First-principles data

formula & symmetry & case & method & remark & result & expt. \\
\hline
TiWS$_{2}$Se$_{2}$ & P3m1 & - & PBE & - & DOS within ~0.2 eV of E$_{F}$ 0.320 states/eV per atom & - \\
B2NP & R3m & +2.4% uniaxial strain along [0001] & rev-vdW-DF2 & - & computed minimum vertical band gap 1.347 eV & - \\
Zr4Ge3Sn & P3m1 & - & PBEsol & - & DOS within ~0.2 eV of E$_{F}$ 0.645 states/eV per atom & - \\
AlInO$_{3}$ & R3c & - & PBE & - & a 5.195 Å; unit-cell parameter c 13.50 Å; density 5.993 g/cm^3; average nearest-neighbor distance 1.951 Å & - \\
TiLaKO$_{4}$ & P4/nmm & - & SCAN & - & computed band gap 2.93 eV & band gap = 4.09 eV (powder) \\
ZrAg$_{2}$BaTe$_{4}$ & Cmm2 & - & PBE & - & volume 35.5 Å³ per atom & - \\
AlGaNP & P3m1 & - & WC & - & volume 15.1 Å³ per atom & - \\
Al$_{2}$GaScO$_{6}$ & R3 & - & PBEsol & - & a 4.987 Å; unit-cell parameter c 13.35 Å; density 4.584 g/cm^3; average nearest-neighbor distance 1.912 Å & - \\
PtCo$_{2}$Ir & C2/m & +2% biaxial strain in the (001) plane & PBEsol & - & longest Pt bond length in the first coordination shell 2.699 Å; strain component in the direction normal to (001) -1.500 % & - \\
Au$_{10}$YK & P6/mmm & - & PBE & doubtful: it includes the strain energy of another functional's geometry & ΔH$_{f}$ -0.26 eV per atom & - \\
NiCoAg$_{2}$F$_{7}$ & C2/m & - & PBE+U & - & ΔH$_{f}$ -1.91 eV per atom & - \\
HfSi$_{3}$C$_{3}$Sn & Cm & - & PET-OMat-S (machine-learned potential) & - & ΔH$_{f}$ 0.20 eV per atom & - \\
zirconium carbide (ZrC) & P6$_{3}$/mmc & - & WC & - & DOS at E$_{F}$ 0.154 states/eV per atom; Fermi-surface average of v$_{F}$ 6.652 10⁵ m/s & - \\
Ni$_{6}$FeMn & P4/mmm & -1.2% biaxial strain in the (001) plane & PBE & - & a 4.966 Å; unit-cell parameter c 3.608 Å; density 8.639 g/cm^3; average nearest-neighbor distance 2.472 Å; shortest Ni–X distance (X in the first shell) 2.461 Å; longest Ni bond length in the first coordination shell 2.528 Å & - \\
ReVZr & Imma & - & PET-OMAD-S (machine-learned potential) & - & lowest zone-centre optic mode frequency (negative when imaginary) 133.4 cm-1 & - \\
SnTiSe$_{4}$ & - & 2D sheet, -1.5% biaxial strain in its plane & PBE & - & average nearest-neighbor distance 2.603 Å; thickness between the outermost atoms 3.211 Å; shortest Sn–X distance (X in the first shell) 2.713 Å; longest Sn bond length in the first coordination shell 2.753 Å & - \\